{"formula": "Li2AgF3 (lithium silver fluoride)", "sg": "Immm, No. 71", "xc": "PET-MAD-S 1.6 (machine-learned potential)", "volume [Å³/atom]": 10.9}
{"formula": "IrRh", "sg": "R-3m", "xc": "r2SCAN+SOC", "volume [Å³/atom]": 14.0}
{"formula": "V2AlC MAX phase", "sg": "P63/mmc, No. 194", "case": "under uniaxial strain of -2% in the [11-20] direction", "xc": "r2SCAN", "volume [Å³/atom]": 11.7}
{"formula": "In6P3As2Sb", "sg": "P3m1", "xc": "LDA", "volume [Å³/atom]": 26.8}
{"formula": "CsCu2BiCl6", "sg": "R-3", "case": "-1% uniaxial strain along [0001]", "xc": "PBEsol", "volume [Å³/atom]": 32.2}
{"formula": "TaRh2Cu intermetallic", "sg": "Fm-3m, No. 225", "xc": "r2SCAN-L", "volume [Å³/atom]": 14.4}
{"formula": "La2AuCu", "sg": "Pm", "xc": "PET-OMat-S (machine-learned potential)", "volume [Å³/atom]": 26.6}
{"formula": "TaIrRhIn", "sg": "I-4m2", "xc": "HSE12s", "volume [Å³/atom]": 15.9}
{"formula": "Cs2LiOCl", "sg": "P4/mmm", "xc": "PET-MAD-S 1.6 (machine-learned potential)", "volume [Å³/atom]": 27.2}
{"formula": "LiRhPdZn intermetallic", "sg": "F-43m, No. 216", "xc": "PET-OMAD-S (machine-learned potential)", "volume [Å³/atom]": 12.9}
{"formula": "Li4AgAu3S4", "sg": "C2/m", "xc": "r2SCAN", "volume [Å³/atom]": 19.1}
{"formula": "CuPt4 intermetallic", "sg": "I4/m, No. 87", "case": "(001) plane strained biaxially by +1.6%", "xc": "PET-MAD-S 1.6 (machine-learned potential)", "volume [Å³/atom]": 14.8}
{"formula": "TaZrCN", "sg": "R3m, No. 160", "xc": "r2SCAN", "volume [Å³/atom]": 11.7}
{"formula": "MoSi2 (molybdenum silicide)", "sg": "Cmcm, No. 63", "xc": "PET-OMAD-S (machine-learned potential)", "volume [Å³/atom]": 13.4, "measured": "MoSi2 (I4/mmm): volume 13.42 Å³/atom (diffraction)"}
{"formula": "NaInSe2", "sg": "R3m", "xc": "LDA", "volume [Å³/atom]": 23.2, "measured": "NaInSe2 (R-3m): volume 23.79 Å³/atom (diffraction)"}
{"formula": "cubic spinel MgV2O4", "case": "under uniaxial strain of +0.8% in the [001] direction", "xc": "r2SCAN+rVV10", "remark": "not the ground state", "volume [Å³/atom]": 10.5, "measured": "unstrained MgV2O4 (Fd-3m): volume 10.66 Å³/atom (diffraction)"}
{"formula": "SrAl3Si", "sg": "I4mm", "xc": "BLYP", "volume [Å³/atom]": 23.0}
{"formula": "beta-BeO", "case": "under uniaxial strain of -1% in the [110] direction", "xc": "LDA", "volume [Å³/atom]": 6.9, "measured": "unstrained BeO (P42/mnm): volume 6.97 Å³/atom (diffraction)"}
{"formula": "Ga4AlN5", "sg": "I-4m2", "xc": "AM05", "volume [Å³/atom]": 11.2}
{"formula": "HfMoSn2S8 (hafnium molybdenum tin sulfide)", "sg": "C2/m, No. 12", "case": "(010) plane strained biaxially by +1.5%", "xc": "PET-OMat-S (machine-learned potential)", "volume [Å³/atom]": 24.3}
{"formula": "NbZr3CN3", "sg": "Pmm2", "xc": "PET-OMat-S (machine-learned potential)", "volume [Å³/atom]": 12.0}
{"formula": "In6NP2As3", "sg": "P3m1, No. 156", "case": "(0001) plane strained biaxially by -1%", "xc": "r2SCAN+D3(BJ)-ATM", "volume [Å³/atom]": 24.7}
{"formula": "TiAuZn2", "sg": "Fm-3m", "xc": "WC", "volume [Å³/atom]": 14.9}
{"formula": "TaMo5", "sg": "Cmmm", "case": "+1% biaxial strain in the (001) plane", "xc": "EAM (force field)", "volume [Å³/atom]": 16.1}